copper beryllium oxide (CuBe₄O₅) in #115 by r2SCAN+U → calculated bandgap energy 1.0 eV
Cu₂Ca₂OI₅ in #12 by r2SCAN+rVV10 → calculated bandgap energy 1.4 eV
LuCu2InTe4 in I-4 by HSE06 hybrid DFT → calculated bandgap energy 1.6 eV
ZnZrPN in #156 by r2SCANh → calculated bandgap energy 0.6 eV
Mg₄P₆ON₁₂ in #217 by HSE06 hybrid DFT → calculated bandgap energy 5.3 eV
wurtzite BeO by DD-RSH-CAM → calculated bandgap energy 11.7 eV [lab value: band gap = 10.6 eV (wurtzite)]
HgIn4Br5 in P4/m by r2SCAN+rVV10 → calculated bandgap energy 0.0 eV
Li6TeS2 in P-3m1 by HSE06+D3 → calculated bandgap energy 2.5 eV